CdZn (Pm-3m) by PBEsol → volume 18 Å^3/atom
IrAsF6 (R-3) by LC-ωPBE → volume 14 Å^3/atom
Fe5Pt4Ni (P4/mmm) by HSEsol → volume 13 Å^3/atom
PdAg3Au3In5 (P3m1) by r2SCAN → volume 22 Å^3/atom
Cs2Sr2PAs (P4mm), (001) biaxial strain, ε = -1.5% by HSE06 → volume 40 Å^3/atom
C14H16Cl2N2O6 (P-1) by r2SCAN+D3(BJ) (remark: doubtful) → volume 9 Å^3/atom [measured: volume 9.91 Å³/atom (180 K, diffraction)]
Sc4LiAg3 (P4/mmm) by r2SCAN → volume 20 Å^3/atom
Al4N2AsSb (P3m1), at 5 GPa by PBEsol → volume 15 Å^3/atom
HfMnCoRh (F-43m), [001] axis strained uniaxially by -0.5% by PBEsol → volume 14 Å^3/atom
AgCo4NiGa2 (R-3m) by r2SCAN → volume 12 Å^3/atom
Mn2SnPb3 (Fmm2), (001) biaxial strain, ε = +1.2% by PET-OMat-S (machine-learned potential) → volume 24 Å^3/atom
CdHg2ZnS4 (P1) by PBEsol → volume 24 Å^3/atom